Computed values

DFT (LDA) predicts that RbVCl3 (P63/mmc) (remark: not the ground state) has a net magnetization of 0.5 μB per atom.

optB88-vdW gives HfTaMn2 (P4/mmm) a net magnetization of 0.0 μB per atom.

DFT (r2SCAN) predicts that FePd3 (P4/mmm) has a net magnetization of 0.0 μB per atom. Experimentally, FePd3 (Pm-3m) has a saturation moment per atom of 1.09 μB (experimental moment per formula unit).

r2SCAN+rVV10 gives L10 iron platinum a net magnetization of 1.8 μB per atom. When it is measured, the net moment is 1.7 μB/atom.

r2SCAN+rVV10 gives AgCoPd2As2 (P-4m2) a net magnetization of 0.3 μB per atom.

r2SCAN+rVV10 gives Sc3RuLi2 (P4/mmm) (remark: doubtful) a net magnetization of 0.2 μB per atom.

optPBE-vdW predicts that CaPtMnSi2 (I-4m2) has a net magnetization of 0.3 μB per atom.

hybrid DFT (HSE06) gives ZnCrP2O7 (P1) a net magnetization of 0.4 μB per atom.

TPSS predicts that MnCo2Al (Fm-3m) has a net magnetization of 1.0 μB per atom. In the lab, it shows a saturation moment per atom of 1.018 μB.

DFT-PBEsol gives Ba2MnZn2Sb2O2 (I4/mmm) a net magnetization of 0.5 μB per atom.

DFT (r2SCAN) gives CrGaV2O8 (C2/m) a net magnetization of 0.2 μB per atom.

DFT-PBEsol predicts that MoMn2Pt (C2/m) has a net magnetization of 0.5 μB per atom.